Computed values

Formula & Space group & Case & Method & Remark & Result & expt. \\
\hline
Cs2CaMgSb2 & P-4m2 & - & mTASK & - & electron effective mass 0.36 m_e & - \\
InAlPSb & Pmm2 & under 2 GPa pressure & HSE06 hybrid DFT & - & calculated smallest direct gap 0.954 eV & - \\
stannite-type Cu2ZnSiSe4 & - & - & HSE03 & - & calculated band gap 1.38 eV & Cu2ZnSiSe4 (Pmn21): band gap 2.35 eV (roughly, a direct gap, at room temperature, by electrolyte electroreflectance, on a single crystal) \\
TaNiCuAl & F-43m & - & r2SCAN meta-GGA & without LO-TO splitting & highest zone-center phonon 293 cm-1 & - \\
Ta2Mo & P4/mmm & - & SevenNet-l3i5 (machine-learned potential) & - & volume 17.4 Å³/atom & - \\
TiFeCoGa & F-43m & - & r2SCAN meta-GGA & - & longitudinal speed of sound in a polycrystal 6.975 km/s; transverse speed of sound in a polycrystal 4.096 km/s; elastic Debye temperature 591.5 K & - \\
BaSrPH & P63mc & - & TASK & - & electron effective mass 1.25 m_e & - \\
Ba3SiO & Imma & - & MACE-MPA-0+D3(BJ) (machine-learned potential) & - & lowest optical phonon at the zone centre (negative if imaginary) -30.89 cm⁻¹ & - \\
MgNiIn & I4mm & on the lattice of MgPtIn & rMS-RPBEl & - & density of states within about 0.2 eV of the Fermi level 0.448 states/eV per atom; mean Fermi velocity 6.345 10⁵ m/s & - \\
Rb2ZrBr6 & Fm-3m & - & r2SCAN meta-GGA & - & volume 34.7 Å³/atom & - \\
LiScC & F-43m & - & DFT-LDA & - & electron effective mass 0.78 m_e & - \\
CaCuAs & P63/mmc & - & r2SCAN meta-GGA & - & volume 19.9 Å³/atom & - \\
CaMg2S3 & Immm & - & r2SCAN meta-GGA & - & volume 19.5 Å³/atom & - \\
Zr2AlC MAX phase & - & - & HSE06 hybrid DFT & - & lowest optical phonon at the zone centre (negative if imaginary) 70.11 cm⁻¹ & - \\
Pt3Rh & Pm-3m & - & BEEF-vdW & - & formation energy 0.00 eV/atom & - \\
Cs2AgAuTe2 & P-6m2 & +1% uniaxial deformation along [0001] & PET-OMat-S+D3(BJ) (machine-learned potential) & without LO-TO splitting & highest zone-center phonon 142 cm-1 & - \\
cubic antiperovskite Ca3SnO & - & biaxially strained by +1.5% in the (111) plane & vdW-DF2 & - & energy relative to the unstrained cell 3.914 meV/atom; mean in-plane stress, positive in tension 1.801 GPa & - \\
LaPdGe2Si & I4mm & -1% biaxial strain in the (100) plane & DFT (PBEsol) & without LO-TO splitting & highest zone-center phonon 353 cm-1 & - \\
AlBAs2 & R3m & +2% biaxial strain in the (0001) plane, other dimensions held & TPSS & - & energy relative to the unstrained cell 8.670 meV/atom; mean in-plane stress, positive in tension 3.604 GPa & - \\
LiBaAlSb2 & I-4m2 & - & r2SCAN meta-GGA & - & volume 28.2 Å³/atom & - \\
spinel CdIn2O4 & - & biaxially strained by +2.4% in the (111) plane & HSE06 hybrid DFT & - & calculated smallest direct gap 2.433 eV; energy relative to the unstrained cell 12.19 meV/atom; mean in-plane stress, positive in tension 5.737 GPa & - \\
Ta3Nb5 & P4/mmm & - & DFT (PBEsol) & - & lowest optical phonon at the zone centre (negative if imaginary) 30.82 cm⁻¹; resistivity from phonons at 300 K (in the basal plane) 17.23 μΩ cm; resistivity from phonons at 300 K (along c) 18.45 μΩ cm; electron-phonon coupling constant λ 1.150; electrons' mean free path at 300 K 2.737 nm & - \\
Zn2Sn2P3As & C2 & - & PET-MAD-S 1.6 (machine-learned potential) & - & formation energy -0.28 eV/atom & - \\
FeB-type TiSi & Pnma & +1% (001) biaxial strain, out-of-plane dimension fixed & HSE06 hybrid DFT & - & lowest optical phonon at the zone centre (negative if imaginary) 175.2 cm⁻¹ & - \\